PdAu6Tl [I4/mmm], (116) surface | DFT (r2SCAN) | work function Φ 4.74 eV
monoclinic Ba2Ge2C3 [C2/m, No. 12] | DFT-PBEsol | crystallographic density Dx 4.88 g cm⁻³ | energy above the lowest-energy combination of other phases 36 meV/atom | DOS(EF) 0.38 per eV per atom
trigonal Ba3H2Si2O6 [P3, No. 143] | r2SCAN+rVV10 | crystallographic density Dx 4.13 g cm⁻³ | energy above the lowest-energy combination of other phases 114 meV/atom | cohesive energy of the solid 5.52 eV/atom
orthorhombic intermetallic RaRhCu [Imma, No. 74] | DFT-PBEsol | net spin moment 0.00 Bohr magnetons per atom
cubic cesium tin oxide (Cs2Sn2O3) [I2_13, No. 199] | HSE06 with spin-orbit coupling | calculated electronic band gap 2.12 eV
orthorhombic intermetallic YNiAl [Pnma, No. 62] | DFT-PBEsol | bulk modulus B 101 GPa
Ti17S18 [C2] | DFT (r2SCAN) (remark: the magnetic order is undecided) | net spin moment 0.00 Bohr magnetons per atom
trigonal Be3B7N7Te3 [P-3, No. 147] | DFT (r2SCAN) | average volume per atom 13.9 Å^3/atom
rhombohedral KAl11O16(OH)2 [R-3m, No. 166] | DFT (r2SCAN) | bulk modulus B 131 GPa
Ga2Al7As9 [P63cm] | r2SCAN+rVV10 | formation energy from the elements -0.57 eV/atom
BaAu2Sn [P63/mmc] | DFT (r2SCAN) | bulk modulus B 51 GPa
monoclinic RbCa23Zr3TaO32 [Cm, No. 8] | r2SCAN0 | crystallographic density Dx 3.78 g cm⁻³ | energy above the lowest-energy combination of other phases 31 meV/atom
monoclinic MgP2O6 [C2/c, No. 15] | DFT (r2SCAN) | net spin moment 0.00 Bohr magnetons per atom
Zn2GaO2(BO3) [Pbam] | DFT (r2SCAN) | crystallographic density Dx 5.64 g cm⁻³ | energy above the lowest-energy combination of other phases 35 meV/atom | cohesive energy of the solid 4.94 eV/atom
Ta35MoN18 [Cm], (100) surface | DFT (r2SCAN) | surface energy γ 2.98 J m-2
tetragonal Nb5Ge2B [I4/mcm, No. 140] | DFT (r2SCAN) | average volume per atom 15.5 Å^3/atom
Lu12Zr10GeSiO42 [Cm] | DFT (r2SCAN) | modulus of elasticity in shear 31 GPa | modulus of elasticity 84 GPa
Mg2TaN3 [P21/c] | DFT (r2SCAN) | net spin moment 0.00 Bohr magnetons per atom
trigonal LiGe10MoTe8Se4 [P3m1, No. 156] | r2SCAN+rVV10 | modulus of elasticity in shear 26 GPa | modulus of elasticity 62 GPa
TlCuZn12S14 [P1] | r2SCANh | average volume per atom 19.9 Å^3/atom
orthorhombic rubidium mercury cadmium telluride (Rb2HgCd2Te4) [Ibam, No. 72], neutral Vac_Cd | r2SCAN+rVV10 | net magnetic moment of the vacancy supercell relative to the pristine supercell 0.00 μ_B
tetragonal intermetallic ScAl [I-4, No. 82] | DFT (r2SCAN) | formation energy from the elements -0.43 eV/atom
trigonal BiCdSbO6 [P312, No. 149], (0001) face | DFT (r2SCAN) (remark: may be polar) | surface energy γ 1.27 J m-2
cubic intermetallic YPtPb [F-43m, No. 216], (111) face | RPBE | Ead of C using RPBE 3.35 eV | RPBE-calculated adsorption energy E_ads for CH3 0.48 eV | RPBE adsorption energy difference ΔE_C − ΔE_CH3 2.87 eV
orthorhombic bismuth gold oxide (BiAuO2) [Immm, No. 71], neutral Vac_Bi | DFT (r2SCAN) | net magnetic moment of the vacancy supercell relative to the pristine supercell 0.00 μ_B
rhombohedral intermetallic TiNi3 [R-3m, No. 166] | DFT (r2SCAN) | average volume per atom 11.4 Å^3/atom [experimental value: TiNi3 (P63/mmc): volume 11.67 Å³/atom (diffraction)]
orthorhombic cesium sodium indium telluride (CsNa3In4Te8) [Pccm, No. 49] | r2SCAN+rVV10 | formation energy from the elements -0.77 eV/atom
tetragonal magnesium platinum silicide (Mg2Pt4Si) [P4/mmm, No. 123] | DFT (r2SCAN) | bulk modulus B 171 GPa
orthorhombic HgSnSCl2 [Cmcm, No. 63], (110) face | DFT (r2SCAN) | surface energy γ 0.19 J m-2
Sr3BSbN2 [Pm-3m] | r2SCAN with spin-orbit coupling | bandgap computed using r2SCAN with SOC 1.19 eV
tetragonal intermetallic Sc3Rh2Pt7 [P4/mmm, No. 123] | DFT (r2SCAN) | net spin moment 0.00 Bohr magnetons per atom
orthorhombic Co2GeAs [Pmn2_1, No. 31] | DFT (r2SCAN) | average volume per atom 12.9 Å^3/atom